DFT results

Task: estimate the DFT-r2SCAN result for PdCdCu3 [C2/c].
Answer: ΔHf -0.07 eV per atom

Q: What does DFT-r2SCAN give for InGaSbAs [Pmm2]?
A: The calculated band-gap energy is 0.00 eV.

Q: What does HSE06+D3(BJ) give for C18H12N6NiS4 [P-1] (at p = 4 GPa)?
A: The calculated lowest direct bandgap is 2.008 eV.

Q: What does PBEsol+U give for CuMg3O4 [R-3m]?
A: The DOS within ~0.2 eV of EF is 0.486 states/eV per atom, the near-EF spin polarization is -100 % and the maximum atom-resolved spin moment is 0.550 μ_B.

Q: What does DFT-r2SCAN give for Ta2ZrTiSi4 [Pm]?
A: The DOS within ~0.2 eV of EF is 0.448 states/eV per atom.

Task: estimate the DFT-PBEsol result for CaGe2O5 [P-1].
Answer: cell volume per atom 11.4 Å^3/atom
In experiments on CaGe2O5 (P-1), the volume is 11.35 Å³/atom (diffraction).

Task: estimate the DFT-HSE06 result for La2Fe2SiGe3 [Cm].
Answer: calculated band-gap energy 0.00 eV

Q: What does DFT-PBEsol give for YGeNO2 [I212121] (remark: doubtful)?
A: The orientationally averaged effective hole mass (harmonic average) is 1.509 m0.

Task: estimate the DFT-PBEsol result for HgZn3S4 [R3m].
Answer: bulk modulus 72 GPa

Task: estimate the rev-vdW-DF2 result for Bi3ScS3Te3 [Pm] (remark: doubtful).
Answer: orientationally averaged effective hole mass (harmonic average) 0.238 m0

Q: What does DFT-r2SCAN give for Zr4VGe3 [I4/mcm]?
A: The volumetric mass density is 7.204 g/cm^3, the average nearest-neighbor distance is 2.701 Å, the cell parameter a is 10.55 Å, the lattice constant c is 5.247 Å and the mean bond length between the V site and its 6 nearest neighbours is 2.605 Å.

Q: What does BEEF-vdW give for OsIn3 [P4_2/mnm]?
A: The bulk modulus is 86 GPa.

Task: estimate the DFT-r2SCAN result for MgAuSb [F-43m] (+2% biaxial strain in the (001) plane).
Answer: cell volume per atom 22.9 Å^3/atom

Task: estimate the OFR2 result for bromine pentafluoride [Cmc2_1] (remark: doubtful).
Answer: orientationally averaged effective hole mass (harmonic average) 2.527 m0

Task: estimate the SevenNet-0 (machine-learned potential) result for Pt5AgSe [P4/mmm] (remark: without LO-TO splitting).
Answer: highest optical phonon frequency at Γ 161 cm-1

Task: estimate the PET-MAD-S 1.6 (machine-learned potential) result for In3Au2Sb5 [C2/m].
Answer: lowest zone-center optical phonon frequency (negative if imaginary) 39.30 cm-1

Q: What does vdW-DF-cx give for Hf3BN2 [Immm]?
A: The cell volume per atom is 12.3 Å^3/atom.

Task: estimate the DFT (LDA) result for WRh3 [Pm-3m].
Answer: cell volume per atom 13.7 Å^3/atom
When WRh3 (P63/mmc) is measured, the volume is 14.00 Å³/atom (diffraction).

Q: What does DFT-PBEsol give for Mg2Sc2Ta [I4/mmm]?
A: The DOS within ~0.2 eV of EF is 1.023 states/eV per atom.

Task: estimate the DFT-r2SCAN result for Tl3MnCl5 [I4/mcm].
Answer: single-crystal elastic constant C44 11.88 GPa, maximum atom-resolved spin moment 4.386 μ_B, isotropic Poisson ratio (VRH) 0.311, polycrystalline longitudinal sound velocity 2.412 km/s, shear sound speed (polycrystalline) 1.264 km/s and Debye temperature from elastic constants 137.2 K

Task: estimate the PET-OMat-S (machine-learned potential) result for tin ditelluride [Pa-3] ((111) in-plane biaxial strain of +3%).
Answer: cell volume per atom 37.6 Å^3/atom

Q: What does DFT-PBEsol give for Li2CoCrO4 [C2/m] (+1.5% axial strain in the [001] direction)?
A: The longest O bond length in the first coordination shell is 2.191 Å and the average transverse strain is -0.371 %.

Task: estimate the DFT-HSE06 result for Sc5Sb4Se [I4/m] (+1.5% axial strain in the [100] direction).
Answer: DOS within ~0.2 eV of EF 0.207 states/eV per atom

Q: What does SCAN+rVV10 give for AuIn2 [Fm-3m] (+1.5% axial strain in the [111] direction)?
A: The DOS within ~0.2 eV of EF is 0.284 states/eV per atom, the average Fermi velocity is 12.62 10⁵ m/s, the ΔE vs. the undeformed cell is -2.207 meV/atom and the axial stress under uniaxial loading (tensile positive) is -0.201 GPa.

Q: What does DFT-r2SCAN give for Zr6SnBi2 [P-62m]?
A: The single-crystal elastic constant C33 is 151.4 GPa, the single-crystal elastic constant C44 is 50.40 GPa, the isotropic Poisson ratio (VRH) is 0.319, the polycrystalline longitudinal sound velocity is 4.454 km/s, the shear sound speed (polycrystalline) is 2.296 km/s and the Debye temperature from elastic constants is 266.4 K.

Task: estimate the DFT-r2SCAN result for Hf2N2Se [P6_3/mmc] ((0001) in-plane biaxial strain of +0.8%).
Answer: cell volume per atom 15.0 Å^3/atom

Task: estimate the MACE-MPA-0 (machine-learned potential) result for Ti5MoRu4 [P4/mmm].
Answer: ΔHf -0.64 eV per atom

Q: What does DD-r²SCANH give for C6H7FO3 [P1]?
A: The calculated band-gap energy is 9.39 eV.

Task: estimate the DFT-r2SCAN result for TaMnAl2 [P4/mmm] (in the VMnAl2 lattice) (remark: doubtful).
Answer: average Fermi velocity 4.710 10⁵ m/s, Voigt–Reuss–Hill shear modulus 96.16 GPa, Hill Young's modulus EH 245.6 GPa, single-crystal elastic constant C11 440.3 GPa, single-crystal elastic constant C12 52.35 GPa and single-crystal elastic constant C13 120.8 GPa

Task: estimate the SevenNet-0 (machine-learned potential) result for Ti3TaMn4 [Fmmm].
Answer: ΔHf -0.32 eV per atom

Q: What does N12-SX give for CsOsBr6 [R-3m]?
A: The maximum atom-resolved spin moment is 2.203 μ_B.

Q: What does MS-PBEl give for ordered V3Al0.5Ga0.5 [P-4m2] ((001) in-plane biaxial strain of -1%)?
A: The DOS within ~0.4 eV of EF is 1.266 states/eV per atom, the near-EF spin polarization is -9.29 % and the maximum atom-resolved spin moment is 0.476 μ_B.